Calculated properties

* Cd3ZnSe4 [R3m]: GGA-PBEsol cell volume per atom 27 Å^3/atom
* cinnabar-type mercuric selenide [P3₂21]: r²SCAN modulus of rigidity (Hill average) 10.67 GPa, Young's modulus (Voigt–Reuss–Hill average) 26.24 GPa, elastic stiffness c11 27.55 GPa, elastic stiffness c12 5.73 GPa, elastic stiffness c13 10.97 GPa; vs expt.: HgSe (F-43m): shear modulus 14.8 GPa (isotropic average of measured elastic constants)